Q: What does PET-OMAD-S (machine-learned potential) give for Ge3 Si2 Sn1 in P3m1?
A: The volume is 23.5 Å3/atom.

Q: What does optB88-vdW give for the Ca-Bi compound CaBi2 in Cmcm?
A: The volume is 31.7 Å3/atom.
In the lab, it shows a volume of 30.82 Å³/atom (diffraction).

Task: estimate the DFT (PBE) result for cubic barium zirconate.
Answer: volume 15.1 Å3/atom
Measurements on it find a volume of 14.73 Å³/atom (diffraction).

Q: What does DFT (r2SCAN) give for K2Na3Cl5 in I4/mmm?
A: The volume is 26.1 Å3/atom.

Task: estimate the PET-OMAD-S (machine-learned potential) result for ReSTe in F-43m.
Answer: volume 21.1 Å3/atom
In the lab, it shows a volume of 21.19 Å³/atom (diffraction).

Task: estimate the PET-OMAD-S+D3(BJ) (machine-learned potential) result for S1 Se1 W1 in Imm2.
Answer: volume 17.7 Å3/atom

Task: estimate the PBE+D3(BJ) result for the magnesium mercury iodide MgHgI4 in P2_1/m.
Answer: volume 39.7 Å3/atom

Q: What does PET-OMat-S (machine-learned potential) give for the K-Y-Al compound KYAl8 in C2/m?
A: The volume is 21.5 Å3/atom.

Task: estimate the DFT (PBEsol) result for the hafnium zirconium titanium oxide HfZrTi2O8 in Pm.
Answer: volume 18.4 Å3/atom

Q: What does PET-MAD-S 1.6+D3(BJ) (machine-learned potential) give for NaSnN in P63mc?
A: The volume is 17.0 Å3/atom.
As measured, NaSnN (P63mc) has a volume of 17.44 Å³/atom (220 K, diffraction).

Q: What does DFT (PBE) give for C49 zirconium disilicide?
A: The volume is 16.8 Å3/atom.
Measurements on it find a volume of 16.79 Å³/atom (diffraction).

Q: What does DFT (PBE) give for Ti5CN4 in Immm?
A: The volume is 9.7 Å3/atom.

Task: estimate the DFT (r2SCAN) result for TaMoW2CN3 in P3m1.
Answer: volume 10.3 Å3/atom

Q: What does PBE+D3(BJ) give for Bi2 S1 Sb2 Se3 Te2 in Pm?
A: The volume is 28.5 Å3/atom.

Q: What does DFT (r2SCAN) give for Ge3 Si5 in Amm2?
A: The volume is 21.0 Å3/atom.

Task: estimate the DFT (PBE) result for the zirconium tungsten oxide ZrWO4 in F222.
Answer: volume 13.0 Å3/atom

Task: estimate the SevenNet-0 (machine-learned potential) result for Ge1 Ni2 Si1 in P2_1/m.
Answer: volume 12.9 Å3/atom

Q: What does DFT (PBEsol) give for As2 Bi1 In6 P2 Sb1 in C2?
A: The volume is 29.7 Å3/atom.

Task: estimate the DFT (PBEsol) result for the strontium calcium ruthenium oxide SrCaRu2O6 in I-42m.
Answer: volume 11.5 Å3/atom

Task: estimate the DFT (PBEsol) result for C12 Si9 Ta1 Zr2 in P31m.
Answer: volume 11.6 Å3/atom

Q: What does SevenNet-0 (machine-learned potential) give for B31 nickel monosilicide?
A: The volume is 12.2 Å3/atom.
Experimentally, NiSi (Pnma) has a volume of 12.09 Å³/atom (diffraction).

Task: estimate the DFT (PBEsol) result for the Hf-Ti compound HfTi2 in C2/m.
Answer: volume 18.4 Å3/atom

Task: estimate the DFT (PBEsol) result for YVO4 in I41/amd.
Answer: volume 13.1 Å3/atom
Experimentally, it has a volume of 13.28 Å³/atom (diffraction).

Q: What does PET-MAD-S 1.6 (machine-learned potential) give for Ge1 Si3 Sn2 in Imm2?
A: The volume is 25.2 Å3/atom.

Task: estimate the PET-OMat-S (machine-learned potential) result for the Mn-Zn compound MnZn3 in P6_3/mmc.
Answer: volume 14.0 Å3/atom
Experimentally, MnZn3 (Pm-3m) has a volume of 14.38 Å³/atom (diffraction).

Task: estimate the DFT (LDA) result for A15 Nb3Au.
Answer: volume 17.2 Å3/atom
In experiments on Nb3Au (Pm-3n), the volume is 17.73 Å³/atom (diffraction).

Task: estimate the DFT (r2SCAN) result for NbSiAs in P4/nmm.
Answer: volume 16.2 Å3/atom
In the lab, it shows a volume of 16.04 Å³/atom (diffraction).

Task: estimate the DFT (PBE) result for Y2TaNbO8 in P1.
Answer: volume 12.2 Å3/atom

Q: What does PET-OMat-S (machine-learned potential) give for Hf2TiCN2 in I4/mmm?
A: The volume is 11.3 Å3/atom.

Q: What does r2SCAN+D3(BJ) give for ZnSnO3 (zinc metastannate) in R32?
A: The volume is 11.3 Å3/atom.

Q: What does DFT (PBE) give for the magnesium zinc selenide MgZnSe2 in P4/mmm?
A: The volume is 20.2 Å3/atom.

Task: estimate the DFT (r2SCAN) result for Sc3In2N5 in C2/m.
Answer: volume 12.0 Å3/atom